Calculated properties

CsCdAuS₂ (Cmme, orthorhombic) by r2SCANh => V/N 28.8 Å³ per atom [measured: volume 27.93 Å³/atom (diffraction)]
Bi23Ge2SbO40 (P1) by r2SCANh => V/N 15.9 Å³ per atom
GeNb2O6 (C2/c), Ag on Ge's site by r2SCAN, against HSE06's band edges => donor ionisation energy (EC − ED) 1.94 eV, acceptor transition level relative to the valence band maximum 0.79 eV, ionization energy of the deepest defect level, measured from the nearer band edge 0.79 eV, defect luminescence band maximum 1.18 eV, classical capture barrier height in the configuration coordinate diagram 0.41 eV
Pt2TiSi (P63/mmc) by r2SCAN meta-GGA => formation energy -0.91 eV per atom
Ca₉Ge₅ (P6₃/m, hexagonal) by r2SCAN meta-GGA => volumetric mass density 3.11 g/cm3, energy relative to the most stable decomposition products 44 meV/atom, cohesive energy Ec 3.41 eV per atom
CH₂ (Pnma, orthorhombic) by r2SCAN+rVV10 => shear modulus 18 GPa, Young's modulus 44 GPa
CrB-type NdGa by r2SCAN+rVV10 (remark: 4f moments left out; the magnetic order is undecided) => maximum local moment m_max 0.10 μ_B, μ_0M_s 0.07 T, abs(P(EF)) 39 %
LiGdP₄O₁₂ (C2/c, monoclinic) by HSE06 hybrid DFT => computed direct band gap 8.10 eV
SrAu11Sn (C2/m) by r2SCAN meta-GGA => V/N 19.9 Å³ per atom
Ce3Mn4Ge4 (Immm) by r2SCAN meta-GGA => formation energy -0.60 eV per atom
ZrTa₂C₂(103) surface (Immm, orthorhombic) by r2SCAN meta-GGA => E_vac − EF 3.87 eV
YCu₂Ga₂ (I4/mmm, tetragonal), elements: metals by r2SCAN meta-GGA => energy cost of the most favourable interchange of two atoms of different species 0.48 eV
AgAlSnS₄ (I4̄, tetragonal) by r2SCAN meta-GGA => electronic dielectric permittivity εel (r2SCAN meta-GGA) 5.62
B1 SrSe by r2SCAN+rVV10 => V/N 30.4 Å³ per atom [measured: volume 30.23 Å³/atom (diffraction)]
Ti₂SiC (P6₃/mmc, hexagonal), dilute Dy solute by r2SCAN meta-GGA => solution energy of Dy 0.00 eV, solution enthalpy ΔH_sol of Dy at the solid solubility limit 1.72 eV, Dy solute misfit volume ΔV 12.1 Å³
rock-salt YAs (Fm-3m), no spin by r2SCAN+rVV10 => V/N 24.4 Å³ per atom [measured: YAs (Fm-3m): volume 24.21 Å³/atom (diffraction)]